- cesium lanthanum telluride CsLaTe2 (R-3m), (0001) slab: DFT-r2SCAN VBM depth below vacuum 2.2 eV
- La5O11 (Cm): DFT-r2SCAN density 5.70 g/cc, E_hull (compound itself excluded from the hull) 63 meV per atom, cohesive energy per atom 6.07 eV/atom
- calcium yttrium copper oxide Ca16YCu31O64 (P-1): Slack's formula on r²SCAN+U's elastic constants lattice thermal conductivity at room temperature from the Slack model 1.3 W/m·K
- Nb3Ta2Ti2B4C4 (Immm): DFT-r2SCAN rigidity modulus 192 GPa, Young's modulus 469 GPa
- intermetallic ZrVBi (I4/mmm): r²SCAN+rVV10 rigidity modulus 38 GPa, Young's modulus 100 GPa
- AlLiSiO4 (I-4): DFT-r2SCAN volume 12 Å³/atom [expt.: AlLiSiO4 (Pna21): volume 11.54 Å³/atom (diffraction)]
- Sc7Ge2B10Bi (P3m1): DFT-r2SCAN bulk modulus B0 124 GPa
- intermetallic Sm3IrIn5 (P-62m): DFT-r2SCAN volume 25 Å³/atom
- copper zinc scandium sulfide CuZn2ScS4 (I-42m): DFT-HSE06 formation energy -1.1 eV/atom
- Ni3Os2Al6 (Immm), (112) surface, no spin: DFT-r2SCAN work function Φ 4.6 eV
- TbPdIn (P-62m): DFT-r2SCAN formation energy -0.9 eV/atom
- vanadium aluminum carbide V3AlC2 (P63/mmc): DFT-r2SCAN volume 11 Å³/atom
- Mo3NbAl8N16H8 (P-3m1): DFT-r2SCAN formation energy -1.0 eV/atom
- tungsten aluminum germanide WAlGe (P3212), (0001) slab, slab: large: RPBE RPBE adsorption energy of C 2.12 eV, RPBE adsorption energy of O -1.38 eV, carbon adsorption energy minus oxygen adsorption energy calculated with the RPBE functional 3.50 eV
- PbS (lead sulfide) (P-1): r²SCAN+rVV10 formation energy -0.6 eV/atom [expt.: PbS (Fm-3m): formation enthalpy -100 kJ/mol (298 K)]
- Co8Ni (I4/mmm), (301) surface: DFT-r2SCAN surface energy per unit area 2.3 J m⁻²
- zirconium silver hydride Zr5Ag2H8 (I4/mmm): DFT-PBEsol theoretical energy gap 0.0 eV
- lithium manganese selenide LiMnSe2 (P-3m1): DFT-r2SCAN density 4.81 g/cc, E_hull (compound itself excluded from the hull) 10 meV per atom, cohesive energy per atom 3.48 eV/atom, D(EF) 0.43 per eV per atom
- chalcopyrite cadmium tin arsenide (I-42d): DFT-HSE06 theoretical energy gap 0.2 eV [expt.: band gap 0.26 eV (chalcopyrite)]
- Ga6HgMg16PbAg8S32 (P-42m), (110) slab: DFT-r2SCAN surface energy per unit area 0.6 J m⁻²
- MnTaP3O12 (R-3): r²SCAN+U bulk modulus B0 62 GPa
- MgLi2B4C4 (C2/c): r²SCAN+rVV10 bulk modulus B0 163 GPa
- Hg5Cd12GeSe6S12 (P1): r²SCAN+rVV10 formation energy -0.6 eV/atom
- K2SbOF5 (C2/m): r²SCAN+rVV10 bulk modulus B0 30 GPa